Calculated properties

r2SCAN+rVV10 predicts that ordered CdTe$_{0.8}$S$_{0.2}$(11-23) in No. 160 has a specific surface energy of 0.43 J m-2. r2SCAN predicts that Zn$_7$BeTeSe$_7$ in No. 156 has a crystal density of 5.22 g/cm^3, a formation energy with respect to competing phases of 40 meV/atom and a cohesive energy per atom of 2.92 eV atom⁻¹. r2SCAN gives Li$_2$MgGa$_4$Te$_8$ (lithium magnesium gallium telluride) in No. 1 a shear modulus of 15 GPa and an E of 39 GPa. r2SCAN predicts that LaHfTi$_2$Ta$_3$N$_{10}$ in No. 38 has a mean atomic volume of 12.5 Å^3/atom. r2SCAN predicts that Bi$_2$SnS$_4$ (bismuth tin sulfide) in No. 166 has a net magnetic moment μ of 0.00 μ_B/atom. r2SCAN+rVV10 predicts that Zr$_2$N$_2$Te in No. 194 has a mean atomic volume of 16.6 Å^3/atom. r2SCAN gives TiMnSi$_2$ (titanium manganese silicide) in No. 55 a site magnetic moment (max.) of 1.83 μB, a magnetization of 0.00 T, an abs((N_↑ − N_↓)/(N_↑ + N_↓)) at E$_F$ of 0.00 % and a ferromagnetic stabilization energy relative to the lowest competing magnetic order of -21 meV per magnetic atom. HSEsol gives CsPb$_{30}$Se$_{30}$Br in No. 148 a calculated band gap of 0.78 eV. r2SCAN+rVV10 predicts that the (110) surface plane of Ba$_5$Hg$_3$O (barium mercury oxide) in No. 123 has a work function Φ of 2.61 eV. r2SCAN+rVV10 gives α-MoO$_3$ in No. 62 a net magnetic moment μ of 0.00 μ_B/atom. r2SCAN predicts that ordered Mg$_{0.5}$Zn$_{0.5}$Se in No. 115 has a crystal density of 4.20 g/cm^3, a formation energy with respect to competing phases of 19 meV/atom and a cohesive energy per atom of 3.20 eV atom⁻¹. r2SCAN predicts that Bi$_2$NiPd$_4$Te$_4$ (bismuth nickel palladium telluride) in No. 156 has a shear modulus of 22 GPa and an E of 59 GPa. HSE06 predicts that TiAs$_2$O$_5$ in No. 5 has a mean atomic volume of 21.6 Å^3/atom. r2SCAN gives Ta$_3$W$_8$N$_{18}$ (tantalum tungsten nitride) in No. 38 a ΔH$_f$ of -0.68 eV atom⁻¹. r2SCAN predicts that neutral V$_{\mathrm{N}}$ in Al$_5$C$_3$N in No. 186 has a vacancy-induced change in total magnetic moment of 1 μB. r2SCAN predicts that BiW$_2$S$_4$Cl$_3$(2-1-12) in No. 149 has a specific surface energy of 0.75 J m-2. r2SCAN+rVV10 predicts that PbSc2Se4 in Pnma has a bulk modulus K of 63 GPa. r2SCAN gives BaSc$_2$S$_4$ (barium scandium sulfide) in No. 62 a crystal density of 3.69 g/cm^3, a formation energy with respect to competing phases of -20 meV/atom and a cohesive energy per atom of 5.43 eV atom⁻¹. HSEsol predicts that InGaN2 in P-4m2 has a calculated direct band gap of 1.24 eV, a calculated band gap including spin-orbit coupling of 1.23 eV, a crystal density of 6.79 g/cm^3 and a formation energy with respect to competing phases of 58 meV/atom. Measurements on In0.5Ga0.5N (alloy, wurtzite, P63mc) find a band gap of 1.75 eV (film, 295 K, optical absorption). r2SCAN gives ZrTaN$_2$ (zirconium tantalum nitride) in No. 194 a mean atomic volume of 11.2 Å^3/atom. r2SCAN predicts that LuZr$_2$N (lutetium zirconium nitride) in No. 164 has a ΔH$_f$ of -0.97 eV atom⁻¹. r2SCAN+rVV10 gives CdIn$_2$SiP$_4$ in No. 121 a bulk modulus K of 77 GPa. r2SCAN predicts that half-Heusler LiInSn has a crystal density of 5.25 g/cm^3, a formation energy with respect to competing phases of -43 meV/atom, a cohesive energy per atom of 2.70 eV atom⁻¹ and an electronic density of states at the Fermi level N(E$_F$) of 0.02 per eV per atom. r2SCAN predicts that the Pd-Be-Zn compound PdBe$_4$Zn in No. 51 has a calculated band gap of 0.00 eV. r2SCAN+rVV10 gives CsBeSi$_3$P$_5$ in No. 15 a shear modulus of 35 GPa and an E of 87 GPa. r2SCAN gives LiLuO$_2$ (lithium lutetium oxide) in No. 141 a mean atomic volume of 11.9 Å^3/atom. r2SCAN+rVV10 predicts that Ag$_{\mathrm{i}}$ in Mg$_6$TiSe$_8$ (magnesium titanium selenide) in No. 225 has a relaxation volume of one Ag interstitial of 6.6 Å3 and a change in total magnetization of the cell upon insertion of one Ag atom of 1 μB. r2SCAN predicts that 4H-GaSb in No. 186 has a crystal density of 5.52 g/cm^3, a formation energy with respect to competing phases of 5 meV/atom and a cohesive energy per atom of 2.92 eV atom⁻¹. In the lab, GaSb (zinc blende, F-43m) shows a cohesive energy of 3.01 eV per atom. In the lab, GaSb (zincblende, F-43m) shows a density of 5.62 g/cm³. r2SCAN gives Li$_2$PrBO$_4$(213) in No. 121 a specific surface energy of 1.07 J m-2. r2SCAN predicts that TlYSe$_2$ (thallium yttrium selenide) in No. 166 has a bulk modulus K of 43 GPa. r2SCAN predicts that GaMoO2 in P2/c has a site magnetic moment (max.) of 0.43 μB, a magnetization of 0.00 T and an abs((N_↑ − N_↓)/(N_↑ + N_↓)) at E$_F$ of 0.00 %. learned potential, on a structure that it relaxed and DFT didn't predicts that the (01-18) surface plane of Ti$_3$TaN$_4$ (titanium tantalum nitride) in No. 166 (slab: large) has a ΔE_H* (MLFF energy and relaxation, not DFT-relaxed) of -0.35 eV and a ΔΔE_ads(H − N) with both relaxation and energies from a machine-learning interatomic potential and no DFT relaxation of -0.92 eV.